{"formula": "Y₂WO₆ (yttrium oxytungstate)", "sg": "P4₂/mnm", "xc": "LDA", "theoretical width of the largest electronic gap close to EF [eV]": 2.524, "theoretical energy separation between the highest filled and lowest empty states [eV]": 2.524}
{"formula": "CaIrO3-type sodium zinc fluoride", "case": "neutral F monovacancy (site 2 of 2), 30 atoms per supercell", "xc": "DD-RSH-CAM", "theoretical width of the largest electronic gap close to EF [eV]": 5.988, "theoretical energy separation between the highest filled and lowest empty states [eV]": 3.573, "total spin magnetic moment of the cell [Bohr magnetons]": 1, "largest single-site spin moment (m_max) [Bohr magnetons]": 0.146}
{"formula": "Ga₂Al₅P₄As₃", "sg": "P1", "xc": "DD-RSH-CAM", "theoretical width of the largest electronic gap close to EF [eV]": 2.143, "theoretical energy separation between the highest filled and lowest empty states [eV]": 2.143}
{"formula": "CdGa₄P₄S", "sg": "Cm", "case": "Ge incorporated on the Ga sublattice (site 2 of 4), 1 out of 12", "xc": "WC", "theoretical width of the largest electronic gap close to EF [eV]": 1.100, "theoretical energy separation between the highest filled and lowest empty states [eV]": 0.000}
{"formula": "YCu₂BiO₂Se₂", "sg": "P4mm", "case": "Br incorporated on the Se sublattice (site 1 of 2), 1 out of 8", "xc": "optB88-vdW", "theoretical width of the largest electronic gap close to EF [eV]": 0.542, "theoretical energy separation between the highest filled and lowest empty states [eV]": 0.000}
{"formula": "BiTaO4", "sg": "Pnc2", "case": "Sn substituting for Bi, 1 in 4", "experiment": "undoped BiTaO4 (phase not stated): band gap 2.7 eV", "xc": "r2SCAN", "theoretical width of the largest electronic gap close to EF [eV]": 1.561, "theoretical energy separation between the highest filled and lowest empty states [eV]": 0.447}
{"formula": "InGa₃As₄", "sg": "Pm", "case": "neutral As monovacancy (site 3 of 4), 32 atoms per supercell", "experiment": "In0.25Ga0.75As (alloy, F-43m): band gap 1.18 eV (film, strained on GaAs, optical measurement)", "xc": "HSE06", "theoretical width of the largest electronic gap close to EF [eV]": 0.243, "theoretical energy separation between the highest filled and lowest empty states [eV]": 0.000}
{"formula": "Bi₂Si₃O₉", "sg": "P6₃/m", "case": "Na incorporated on the Bi sublattice, 1 out of 4", "xc": "vdW-DF-C09", "theoretical width of the largest electronic gap close to EF [eV]": 2.455, "theoretical energy separation between the highest filled and lowest empty states [eV]": 0.936}
{"formula": "RbKSr₂I₆", "sg": "R3", "case": "neutral Sr monovacancy (site 2 of 2), 30 atoms per supercell", "xc": "PBE0-1/3", "theoretical width of the largest electronic gap close to EF [eV]": 3.676, "theoretical energy separation between the highest filled and lowest empty states [eV]": 1.912, "total spin magnetic moment of the cell [Bohr magnetons]": 2, "largest single-site spin moment (m_max) [Bohr magnetons]": 0.549}
{"formula": "LaYCN₂O₂", "sg": "P3m1", "case": "neutral O monovacancy (next to 1 La and 3 Y), 28 atoms per supercell", "xc": "LDA", "theoretical width of the largest electronic gap close to EF [eV]": 2.868, "theoretical energy separation between the highest filled and lowest empty states [eV]": 0.634}
{"formula": "In₂GaAlSb₄", "sg": "P4̄m2", "xc": "HSEsol", "theoretical width of the largest electronic gap close to EF [eV]": 0.618, "theoretical energy separation between the highest filled and lowest empty states [eV]": 0.618}
{"formula": "Zn₃In₂Se₆", "sg": "R3", "case": "S incorporated on the Se sublattice (site 1 of 4), 1 out of 18", "xc": "HSE06", "theoretical width of the largest electronic gap close to EF [eV]": 1.891, "theoretical energy separation between the highest filled and lowest empty states [eV]": 1.891}
{"formula": "Na₂PbGeSe₄", "sg": "Cm", "case": "neutral Pb on the Se site (site 2 of 3), 32 atoms per supercell", "xc": "r2SCAN", "theoretical width of the largest electronic gap close to EF [eV]": 0.640, "theoretical energy separation between the highest filled and lowest empty states [eV]": 0.640}
{"formula": "SnGe₅Te₆", "sg": "Cm", "case": "neutral Te interstitial, 36 atoms per supercell", "xc": "HSEsol", "theoretical width of the largest electronic gap close to EF [eV]": 0.251, "theoretical energy separation between the highest filled and lowest empty states [eV]": 0.251}
{"formula": "Cu₂CdGeSe₂Te₂", "sg": "C2", "case": "Si incorporated on the Ge sublattice, 1 out of 4", "xc": "r2SCAN+rVV10", "theoretical width of the largest electronic gap close to EF [eV]": 0.284, "theoretical energy separation between the highest filled and lowest empty states [eV]": 0.284}
{"formula": "GeSi3", "sg": "Pmm2", "xc": "r2SCAN", "theoretical width of the largest electronic gap close to EF [eV]": 0.401, "theoretical energy separation between the highest filled and lowest empty states [eV]": 0.401}
{"formula": "rhombohedral perovskite potassium niobate", "case": "H incorporated on the O sublattice, 1 out of 21", "xc": "r2SCAN+D3(BJ)-ATM", "theoretical width of the largest electronic gap close to EF [eV]": 2.087, "theoretical energy separation between the highest filled and lowest empty states [eV]": 0.000}
{"formula": "Hf2SnGeO8", "sg": "Pm", "xc": "DSH", "theoretical width of the largest electronic gap close to EF [eV]": 5.198, "theoretical energy separation between the highest filled and lowest empty states [eV]": 5.198}
{"formula": "2H β-CuCNS", "case": "Zn incorporated on the Cu sublattice, 1 out of 8", "experiment": "undoped CuCNS (P63mc): band gap 3.6 eV", "xc": "HSE06", "theoretical width of the largest electronic gap close to EF [eV]": 2.180, "theoretical energy separation between the highest filled and lowest empty states [eV]": 0.000}
{"formula": "beta-yttrium pyrosilicate", "sg": "C2/m", "case": "W incorporated on the Si sublattice, 1 out of 6", "xc": "optB88-vdW", "theoretical width of the largest electronic gap close to EF [eV]": 3.713, "theoretical energy separation between the highest filled and lowest empty states [eV]": 0.819}
{"formula": "PtSbAs", "sg": "P2₁3", "case": "neutral Pt on the As site, 48 atoms per supercell", "xc": "HSE06", "theoretical width of the largest electronic gap close to EF [eV]": 0.387, "theoretical energy separation between the highest filled and lowest empty states [eV]": 0.000}
{"formula": "Zn₈S₅Te₃", "sg": "P3m1", "xc": "HSE06", "theoretical width of the largest electronic gap close to EF [eV]": 1.131, "theoretical energy separation between the highest filled and lowest empty states [eV]": 1.131}
{"formula": "TiSn₄Se₁₀", "case": "neutral Se monovacancy (site 1 of 5) in a sheet, 30 atoms per supercell", "xc": "HISS", "theoretical width of the largest electronic gap close to EF [eV]": 1.037, "theoretical energy separation between the highest filled and lowest empty states [eV]": 1.037}
{"formula": "MgCd₂Hg₂S₅", "sg": "I4̄m2", "case": "Al incorporated on the Mg sublattice, 1 out of 5", "xc": "LDA", "theoretical width of the largest electronic gap close to EF [eV]": 0.663, "theoretical energy separation between the highest filled and lowest empty states [eV]": 0.000}
{"formula": "MgAgAs-type TiPtGe", "case": "vanadium incorporated on the Ge sublattice, with 12.5% vanadium", "xc": "r2SCAN", "theoretical width of the largest electronic gap close to EF [eV]": 0.501, "theoretical energy separation between the highest filled and lowest empty states [eV]": 0.000}
{"formula": "CsRbLa₂O₄", "sg": "P6̄m2", "case": "Ba incorporated on the La sublattice, 1 out of 8", "xc": "HSE06", "theoretical width of the largest electronic gap close to EF [eV]": 4.010, "theoretical energy separation between the highest filled and lowest empty states [eV]": 0.000, "total spin magnetic moment of the cell [Bohr magnetons]": 1, "largest single-site spin moment (m_max) [Bohr magnetons]": 0.155}
{"formula": "PbSn₃S₄", "sg": "Pm", "case": "neutral S monovacancy (site 2 of 4), 32 atoms per supercell", "xc": "HSE06", "theoretical width of the largest electronic gap close to EF [eV]": 0.839, "theoretical energy separation between the highest filled and lowest empty states [eV]": 0.839}
{"formula": "CdZn7S8", "sg": "Pm", "xc": "DD-r2SCANH", "theoretical width of the largest electronic gap close to EF [eV]": 3.691, "theoretical energy separation between the highest filled and lowest empty states [eV]": 3.691}
{"formula": "tetragonal STO", "sg": "I4/mcm", "case": "Re incorporated on the Ti sublattice, 1 out of 8", "experiment": "undoped SrTiO3 (perovskite, I4/mcm): band gap 3.26 eV (single crystal, 3 K, optical absorption)", "xc": "HISS", "remark": "doubtful", "theoretical width of the largest electronic gap close to EF [eV]": 2.222}
{"formula": "KC", "sg": "I4₁/acd", "xc": "PBEsol", "theoretical width of the largest electronic gap close to EF [eV]": 3.206, "theoretical energy separation between the highest filled and lowest empty states [eV]": 3.206}
{"formula": "RbCuC₂", "sg": "P4₂/mmc", "case": "neutral Cu monovacancy, 32 atoms per supercell", "xc": "M05-2X", "remark": "doubtful", "theoretical width of the largest electronic gap close to EF [eV]": 3.161}
{"formula": "BaSrPBr", "sg": "R3m", "case": "neutral P monovacancy, 28 atoms per supercell", "xc": "PBEsol+D3", "theoretical width of the largest electronic gap close to EF [eV]": 0.735, "theoretical energy separation between the highest filled and lowest empty states [eV]": 0.000}